Task: estimate the HSE12s result for CuNiSn$_{4}$ [P4/mmm] (shear strain of +2.4% between the [110] and [001] directions).
Answer: theoretical E$_{gap}$ 0.00 eV

Task: estimate the HSEsol result for MoN$_{3}$Y [Ama2].
Answer: theoretical E$_{gap}$ 1.95 eV

Task: estimate the r2SCAN+D3(BJ) result for As$_{2}$S$_{3}$Sb$_{2}$ [R$\bar{3}$m] (remark: doubtful: it relaxed to a cell whose proportions differ from the given one's by over 8%).
Answer: theoretical E$_{gap}$ 0.00 eV

Q: What does CAM-B3LYP give for ordered Hf$_{0.8}$Ti$_{0.2}$S$_{1.2}$Se$_{0.8}$ [P3m1] (+1% axial strain in the [1$\bar{1}$00] direction)?
A: The theoretical E$_{gap}$ is 3.43 eV.

Q: What does DD-RSH-CAM give for Mg3HgTe4 [P-43m]?
A: The theoretical E$_{gap}$ is 2.32 eV.

Q: What does DFT-PBEsol give for BaRu [P6$_{3}$/mmc]?
A: The theoretical E$_{gap}$ is 0.00 eV.

Q: What does mTASK give for NaSbZn [P6$_{3}$mc]?
A: The theoretical E$_{gap}$ is 0.77 eV.

Q: What does HSE06+D3(BJ) give for 1T-TiS2 [P-3m1] (+3.38% shear strain between [11-20] and [1-100]) (remark: doubtful)?
A: The theoretical E$_{gap}$ is 0.22 eV.
In experiments on unstrained TiS2 (P-3m1), the band gap is 0.2 eV (approximate, degenerate semiconductor).

Q: What does DFT (LDA) give for AgCuGeS$_{2}$Te [P1] (remark: doubtful: the gap is so narrow that the bands may be crossed or inverted)?
A: The theoretical E$_{gap}$ is 0.10 eV.

Task: estimate the DFT-HSE06 result for B$_{4}$NbTi [P6/mmm] (in the unit cell of ZrTiB$_{4}$).
Answer: theoretical E$_{gap}$ 0.00 eV

Task: estimate the DFT-r2SCAN result for ordered Cs$_{0.5}$Rb$_{0.5}$BrF [I4mm] (under 3 GPa).
Answer: theoretical E$_{gap}$ 2.74 eV

Q: What does DD-RSH-CAM give for AlS [P6$_{3}$/mmc]?
A: The theoretical E$_{gap}$ is 2.97 eV.

Q: What does DFT-HSE06 give for delafossite AgGaO$_{2}$ [R$\bar{3}$m]?
A: The theoretical E$_{gap}$ is 2.06 eV.
In the lab, it shows an optical gap of 2.38 eV (optical onset).

Task: estimate the HSE06+D3(BJ) result for Cl$_{2}$F$_{2}$La$_{2}$Se [R$\bar{3}$m] (+1.2% axial strain in the [1$\bar{1}$00] direction).
Answer: theoretical E$_{gap}$ 3.66 eV

Task: estimate the DFT-HSE06 result for AgCuF$_{8}$Sr$_{2}$ [Fmmm].
Answer: theoretical E$_{gap}$ 2.82 eV

Q: What does GAM give for ordered Ba$_{1.5}$Sr$_{0.5}$Pd$_{2}$Ag [C2]?
A: The theoretical E$_{gap}$ is 0.00 eV.

Q: What does DFT-HSE06 give for ordered Ga$_{0.25}$Al$_{0.75}$P$_{0.5}$As$_{0.5}$ [Cmm2]?
A: The theoretical E$_{gap}$ is 1.92 eV.

Task: estimate the r2SCANh result for Cs$_{2}$I$_{4}$InNa [P2/m].
Answer: theoretical E$_{gap}$ 3.53 eV

Task: estimate the rev-vdW-DF2 result for ordered Ga$_{0.8}$Al$_{0.2}$P$_{0.4}$Sb$_{0.6}$ [Cm].
Answer: theoretical E$_{gap}$ 0.43 eV

Task: estimate the vdW-DF-C09 result for ordered InAs$_{0.8}$Sb$_{0.2}$ [R3m].
Answer: theoretical E$_{gap}$ 0.00 eV

Q: What does GW (G0W0 from HSE06) give for Mg6SO3Se2 [P1]?
A: The theoretical E$_{gap}$ is 3.79 eV.

Q: What does DD-RSH-CAM give for GeLi$_{2}$O$_{4}$Rb$_{2}$ [C2/m] (in the unit cell of Rb$_{2}$Li$_{2}$PbO$_{4}$)?
A: The theoretical E$_{gap}$ is 5.19 eV.

Q: What does DFT-HSE06 give for In$_{2}$Ti$_{3}$Zn [P4/mmm]?
A: The theoretical E$_{gap}$ is 0.00 eV.

Q: What does DFT-PBEsol give for NbCuNi6 [Cmmm] (at 4 GPa)?
A: The theoretical E$_{gap}$ is 0.00 eV.